Computed values

DFT (r2SCAN) predicts that neutral Ta on the Al site in AlTaO4 (space group C2/m, no. 12) (36-atom cell) has a mean outward NN displacement Δr around the defect of 0.114 Å and a greatest distance moved by any host atom of 0.360 Å.
DFT (r2SCAN) predicts that Rb2KAsCl6 (space group Fm-3m, no. 225) has an electron effective mass m* of 0.68 m_0.
Measurements on CuGaO2 (Pna21) find a = 5.46, b = 6.61, c = 5.274 Å (293 K, synchrotron powder X-ray diffraction, on the paper's own axes). DFT (PBEsol) gives beta-CuGaO2 a unit cell dimension a of 5.338 Å, a b of 6.444 Å and a length of lattice vector c of 5.424 Å.
vdW-DF-cx predicts that the Sc2Pt3Si2 (0 1 0) surface (space group Pbam, no. 55) (4.4 Å film) has a work function Φ of 3.58 eV.
optB88-vdW gives the (100) surface of Sc5InN6 (space group C2/m) (4.8 Å film) a work function Φ of 3.73 eV.
rVV10 predicts that Ge2SbGaTeSe4 (space group P3m1, no. 156) has an E_form of -0.24 eV per atom.
When PbMoO4 (I41/a) is measured, the density is 6.9 g/cm³ (scheelite type, single crystal) and a = 5.42, c = 12.1 Å (wulfenite). DFT (PBEsol) predicts that wulfenite (PbMoO4) (space group I41/a, no. 88) has a density ρ of 6.917 g/cm³, an average nearest-neighbour interatomic distance of 1.915 Å, a unit cell dimension a of 5.429 Å, a length of lattice vector c of 11.96 Å and a Mo–neighbour distance averaged over the 4 closest atoms of 1.780 Å.
DFT (PBEsol) gives the Ni2Cu3 (1 0 0) surface (space group C2/m, no. 12) (10.8 Å film) a work function Φ of 4.94 eV.
DFT (PBEsol) gives HfTa2Mo2WC6 (space group Pm, no. 6) an E_form of -0.36 eV per atom.
DFT (PBEsol) gives a (001) film of Al2Si2O7 (about 9 Å thick (on the ordered crystal's own axes)) an ionization potential of 6.96 eV.
DFT (PBE) predicts that Mg2PbP2 (space group P-4m2, no. 115) has a DOS within ~0.4 eV of E_F of 0.408 states/eV per atom.
DFT (PBE) gives the (11-20) surface of Fe2AsI (space group P-6m2) (7.5 Å film) a net spin moment of 1.25 Bohr magnetons per atom.
PBE+D3 gives the ordered Si1.5Ge0.5C (0 1 0) surface (space group Cc, no. 9) (15.2 Å film) (remark: doubtful: it includes the strain energy of another functional's geometry) a surface energy γ of 1.58 J m⁻².
PBE+D3(BJ) predicts that neutral Mo on the W site (next to 6 Se) in ordered W0.5Mo0.5Se1.5Te0.5 (space group P3m1, no. 156) (36-atom cell) has a mean outward NN displacement Δr around the defect of -0.002 Å and a greatest distance moved by any host atom of 0.005 Å.
DFT (r2SCAN) gives the ordered Sn0.8Ge0.2Se0.2Te0.8 (11-20) surface (space group R3m, no. 160) (6.5 Å film) an ionization potential of 4.80 eV.
r2SCAN+rVV10 predicts that a two-dimensional (2D) nanosheet of 2H-WSSe (2 layers) has a cleavage energy of 0.42 J m⁻².
DFT (PBEsol) gives the TiWNi4 (1 0 0) surface (space group C2/m, no. 12) (3.9 Å film) an average nearest-neighbour interatomic distance of 2.545 Å, a z_max − z_min of the slab's atomic positions of 2.646 Å and a closest atom–atom distance of 2.541 Å.
DFT (PBEsol) gives Mn at the Ti position in Ta2TiMoC2 (space group P3m1, no. 156) (1 in 4) a substitution energy E_sub of 1.27 eV.
DFT (LDA) gives As at the Ge position (next to 2 Ge and 2 Sn) in SnGe5 (space group Imm2, no. 44) (under +1.6% of biaxial strain in the (100) plane ({110} on the underlying cubic axes), 20% As) a DOS within ~0.4 eV of E_F of 0.387 states/eV per atom.
DFT (LDA) gives the AuAl (0 0 1) surface (space group Pnma, no. 62) (6.3 Å film) a DOS within ~0.2 eV of E_F of 0.345 states/eV per atom.
PBE+U predicts that the ordered Zr0.5Ti0.5O2 (1 0 0) surface (space group Pmn21, no. 31) (3.9 Å film) has an ionization potential of 7.27 eV.
As measured, SbI3 (R-3) has a band gap of 2.3 eV. hybrid DFT (HSE06) gives rhombohedral SbI3 (space group R-3, no. 148) a calculated E_g of 2.56 eV.
DFT (LDA) predicts that the LaNi2SnSi (1 0 0) surface (space group I4mm, no. 107) (8.5 Å film) has a work function Φ of 4.10 eV.
HSE06@PBE predicts that SnGeN2 (space group Ima2) has a calculated smallest direct gap of 2.152 eV.